| formula | space group | case | experiment | method | remark | result |
|---|---|---|---|---|---|---|
| argutite (germanium dioxide) | - | - | formation enthalpy = -580.1 kJ/mol (298.15 K) | DFT (LDA) | doubtful: it includes the strain energy of another functional's geometry | enthalpy of formation -1.98 eV/atom |
| InGaMgO4(11-20) slab | R3m | 6.7 Å slab | - | DFT-PBE | - | E_vac − E_CBM 4.08 eV |
| FeB-type hafnium monosilicide | - | - | - | DFT-PBE | - | near-Fermi-level density of states (DOS, window half-width ≈ 0.2 eV) 0.221 states/eV per atom |
| Au4O3S3 | C2 | - | - | DFT (LDA) | - | softest optical mode frequency at q = 0 (negative if unstable) 80.37 1/cm |
| face-centered cubic palladium(111) slab | - | 4.5 Å slab | - | WC | - | near-Fermi-level density of states (DOS, window half-width ≈ 0.2 eV) 2.350 states/eV per atom |
| MgCdZn4O6 | P1 | - | - | DFT-PBE | - | theoretical widest band gap in the vicinity of the Fermi level 0.820 eV; theoretical HOMO-LUMO gap 0.820 eV |
| Si2CGe | R3m | (11-20) surface, 6.8 Å film | - | DFT-PBE | - | near-Fermi-level density of states (DOS, window half-width ≈ 0.2 eV) 0.276 states/eV per atom |
| Mg5ZnO6 | Cmmm | neutral Mg monovacancy (V_Mg) (site 2 of 3), periodic cell with 24 atoms | - | DFT (LDA) | - | net μ_spin per cell 0.000 μ_B; maximum atom-resolved spin moment 0.000 μ_B |
| tin monoxide (SnO) | - | neutral O monovacancy (V_O) in a sheet, 36-atom supercell, O-rich conditions | - | PBE+D3(BJ) | doubtful: it includes the strain energy of another functional's geometry | ΔE_f 3.66 eV |
| Hf2ZrTiO8(010) slab | Cmm2 | 6.8 Å slab | - | DFT-PBE | - | average nearest-neighbour interatomic distance 1.960 Å; z_max − z_min of the slab's atomic positions 6.266 Å; closest atom–atom distance 1.794 Å |
| La2LuScO6 | Pm | neutral O vacancy (site 4 of 6), 30-atom cell | - | HSEsol | - | theoretical widest band gap in the vicinity of the Fermi level 3.521 eV; theoretical HOMO-LUMO gap 0.945 eV |
| BaSrCl4 | P4/mmm | - | - | PBEsol+D3 | - | enthalpy of formation -2.83 eV/atom |
| gallium(II) sulfide (GaS) | - | nanosheet | - | PBE+D3(BJ) | - | ionization potential (IP) 6.37 eV |
| Sb3GaSe3STe2 | - | nanosheet | - | DFT-HSE06 | doubtful | ionization potential (IP) 5.14 eV |
| indium monotelluride (InTe) | - | nanosheet | - | DFT-r2SCAN | - | E_vac − E_CBM 3.77 eV |
| LaAsTe | Pnma | neutral native La interstitial (La_i), periodic cell with 24 atoms | - | DFT-r2SCAN | - | theoretical HOMO-LUMO gap 0.000 eV |
| Ca2SnO4 | Pbam | - | volume = 13.02 Å³/atom (diffraction) | rigid-ion Morse (force field) | - | volume per atom 13.2 Å³ per atom |
| wurtzite aluminum phosphide | P6_3mc | Sb at the P position (Sb_P), on 1 of 18 sublattice sites | - | DFT-PBEsol | - | substitutional energy 1.39 eV |
| Al3InN4 | Cmmm | - | - | GW (G0W0 from PBE) | - | theoretical energy gap 3.95 eV |
| NaBH4 | P42/nmc | - | NaBH4 (Fm-3m): formation enthalpy = -188.6 kJ/mol, or -0.3258 eV/atom (298 K) | PBEsol+D3(BJ) | - | enthalpy of formation -0.36 eV/atom |
| MgZrRuGa | F-43m | - | - | DFT-PBEsol | - | B_0 132 GPa |
| BaTeO3 | P21/m | (001) surface, 6.8 Å film | - | DFT-PBEsol | - | E_vac − E_CBM 1.50 eV |
| InAl4Sb5 | R3m | - | - | PET-OMat-S (machine-learned potential) | - | volume per atom 31.4 Å³ per atom |
| In4GaAlAs6 | P3m1 | Sn substituting for In (site 3 of 4), 1 in 12 | - | DFT-PBEsol | doubtful: it includes the strain energy of another functional's geometry | substitutional energy 0.62 eV |